DFT results

SnZrO4 (I-4m2) / PET-OMat-S (machine-learned potential) (remark: without LO-TO splitting) / highest phonon wavenumber at q = 0 (without LO–TO splitting) 674 cm⁻¹
NaCsI2 (P4/nmm) / r²SCAN (remark: without LO-TO splitting) / highest phonon wavenumber at q = 0 (without LO–TO splitting) 184 cm⁻¹
Sc4As3S (Cmmm), +2% equibiaxial strain in (001), other strain components zero / r²SCAN (remark: without LO-TO splitting) / highest phonon wavenumber at q = 0 (without LO–TO splitting) 274 cm⁻¹
B2 RuV, under biaxial strain of -1.5% in the (110) plane / GGA-PBEsol (remark: without LO-TO splitting) / highest phonon wavenumber at q = 0 (without LO–TO splitting) 113 cm⁻¹
MgSnSe2 (P63mc) / rVV10 (remark: without LO-TO splitting) / highest phonon wavenumber at q = 0 (without LO–TO splitting) 293 cm⁻¹
2H-tungsten diselenide (P63/mmc) / r2SCAN+D3(BJ) (remark: without LO-TO splitting) / highest phonon wavenumber at q = 0 (without LO–TO splitting) 311 cm⁻¹; vs measured: highest zone-centre phonon 310 cm⁻¹ (resonant Raman scattering)
Y6P3TeS2 (C2/m), +1.12% shear deformation between [100] and [010] / GGA-PBEsol (remark: without LO-TO splitting) / highest phonon wavenumber at q = 0 (without LO–TO splitting) 351 cm⁻¹
NbAl (Fd-3m) / LDA (remark: without LO-TO splitting) / highest phonon wavenumber at q = 0 (without LO–TO splitting) 315 cm⁻¹
GaCo2Sr2Ge (P4mm), constrained to the Sr2Ir2GaGe lattice / GGA-PBEsol (remark: without LO-TO splitting) / highest phonon wavenumber at q = 0 (without LO–TO splitting) 246 cm⁻¹
NbBiCa2O6 (R-3) / MACE-MPA-0 (machine-learned potential) (remark: without LO-TO splitting) / highest phonon wavenumber at q = 0 (without LO–TO splitting) 686 cm⁻¹
ZnAgCuSiSTe3 (P1), +1.6% equibiaxial strain in (001), other strain components zero / MACE-MPA-0 (machine-learned potential) (remark: without LO-TO splitting) / highest phonon wavenumber at q = 0 (without LO–TO splitting) 370 cm⁻¹
In2GaAsBi2 (I-4m2), constrained to the In2GaAsSb2 lattice / LDA (remark: without LO-TO splitting) / highest phonon wavenumber at q = 0 (without LO–TO splitting) 221 cm⁻¹
Pd6MgSc (P4/mmm) / PET-MAD-S 1.6 (machine-learned potential) (remark: without LO-TO splitting) / highest phonon wavenumber at q = 0 (without LO–TO splitting) 252 cm⁻¹
IrCuZnSn (I-4m2) / GGA-PBEsol (remark: without LO-TO splitting) / highest phonon wavenumber at q = 0 (without LO–TO splitting) 197 cm⁻¹
ZnPt2ScLa (I-4m2), under biaxial strain of +1.5% in the (001) plane / HSE06 (remark: without LO-TO splitting) / highest phonon wavenumber at q = 0 (without LO–TO splitting) 236 cm⁻¹
β-dimolybdenum nitride / HSE06 (remark: without LO-TO splitting) / highest phonon wavenumber at q = 0 (without LO–TO splitting) 661 cm⁻¹
SNF (P-421c) / HSE06+D3(BJ) (remark: without LO-TO splitting) / highest phonon wavenumber at q = 0 (without LO–TO splitting) 1210 cm⁻¹
SnGe5 (P3m1) / r²SCAN (remark: without LO-TO splitting) / highest phonon wavenumber at q = 0 (without LO–TO splitting) 282 cm⁻¹
kesterite SnZnCuAgSe4 / r²SCAN (remark: without LO-TO splitting) / highest phonon wavenumber at q = 0 (without LO–TO splitting) 216 cm⁻¹
potassium hexafluoroaurate (KAuF6) (R-3m) / LDA (remark: without LO-TO splitting) / highest phonon wavenumber at q = 0 (without LO–TO splitting) 628 cm⁻¹
AgTi (Pmma), under biaxial strain of -2.4% in the (010) plane / r²SCAN (remark: without LO-TO splitting) / highest phonon wavenumber at q = 0 (without LO–TO splitting) 241 cm⁻¹
cubic zirconium trialuminide, at p = 6 GPa / vdW-DF3-opt1 (remark: without LO-TO splitting) / highest phonon wavenumber at q = 0 (without LO–TO splitting) 353 cm⁻¹
BiInY6O2 (Fm-3m), uniaxial strain ∥ [110]: +0.5% / HSE06 (remark: without LO-TO splitting) / highest phonon wavenumber at q = 0 (without LO–TO splitting) 361 cm⁻¹
Pb2Y (Cmcm), under biaxial strain of -0.75% in the (100) plane / PET-MAD-S 1.6 (machine-learned potential) (remark: without LO-TO splitting) / highest phonon wavenumber at q = 0 (without LO–TO splitting) 146 cm⁻¹